Benchmark for ThOSe (P4/nmm)

Debye temperature. Calculations give 278.9 K with SevenNet-l3i5 (machine-learned potential), 322 K with r2SCAN and 328.2 K with PBEsol. Experiment gives 368 K (PbFCl type, calorimetric, extrapolated to 0 K).

Volume. Calculations give 18.81 Å³/atom with MS2, 19.22 Å³/atom with r2SCAN, 18.33 Å³/atom with HSE06+D3, 19.35 Å³/atom with optB88-vdW, 19.11 Å³/atom with SCAN, 18.98 Å³/atom with PBE0, 19.88 Å³/atom with rVV10, 19.31 Å³/atom with PBE, 18.97 Å³/atom with HSE06, 19.13 Å³/atom with r2SCANh, 18.6 Å³/atom with PBEsol, 19.95 Å³/atom with LAK, 19.35 Å³/atom with SevenNet-l3i5 (machine-learned potential) and 18.25 Å³/atom with LDA. In the lab it is 19.10 Å³/atom (diffraction) and 18.88 Å³/atom (100 K, diffraction).

Band gap. Calculations give 1.17 eV with vdW-DF2, 0.54 eV with LDA, 0.89 eV with optB88-vdW, 0.58 eV with PBEsol, 1.23 eV with r2SCAN, 1.57 eV with HSE06, 1.52 eV with LAK, on the r2SCAN structure, 0.87 eV with revPBE, 1.50 eV with DD-r2SCANH with spin-orbit coupling, 1.53 eV with DD-RSH-CAM with spin-orbit coupling, on the r2SCAN structure, 2.56 eV with r2SCAN0, 0.79 eV with PBE, 1.62 eV with LAK and 2.15 eV with PBE0. Measurements give 1.65 eV (single crystal, single-crystal optical absorption).

Density. Calculations give 9.42 g/cm³ with r2SCAN, 9.51 g/cm³ with optB86b-vdW, 9.5 g/cm³ with r2SCAN+D4, 9.711 g/cm³ with PBEsol, 9.52 g/cm³ with r2SCAN+rVV10, 9.88 g/cm³ with HSE06+D3, 9.54 g/cm³ with HSE06 and 9.37 g/cm³ with PBE. Experiment gives 9.61 g/cm³ (PbFCl type, directly measured density) and 9.49 g/cm³ (PbFCl type, X-ray density, X-ray diffraction).

Lattice constant a. Calculations give 3.975 Å with LDA, 4.012 Å with MS2, 4.038 Å with PBE, 3.997 Å with PBEsol, 4.032 Å with r2SCANh, 4.028 Å with revTPSS, 4.06 Å with RPBE, 4.044 Å with optB88-vdW, 4.018 Å with PBE0, 4.016 Å with HSE06, 4.039 Å with r2SCAN, 4.025 Å with optB86b-vdW, 4.074 Å with LAK and 4.054 Å with revPBE. Experiment gives 4.038 Å (PbFCl type), 4.04 Å (PbFCl type) and 4.018 Å (single crystal, 100 K, single-crystal X-ray diffraction).

Lattice constant c. Calculations give 7.043 Å with r2SCAN0, 6.988 Å with PBEsol, 7.099 Å with optB88-vdW, 7.153 Å with BEEF-vdW, 6.929 Å with LDA, 7.104 Å with PBE, 7.177 Å with rVV10, 7.042 Å with HSE06, 7.013 Å with MS2, 7.21 Å with LAK, 7.055 Å with PBE0, 7.069 Å with r2SCAN, 7.185 Å with B3LYP and 7.056 Å with SCAN. Measurements give 7.019 Å (PbFCl type, X-ray diffraction), 7.03 Å (PbFCl type) and 7.02 Å (100 K, diffraction).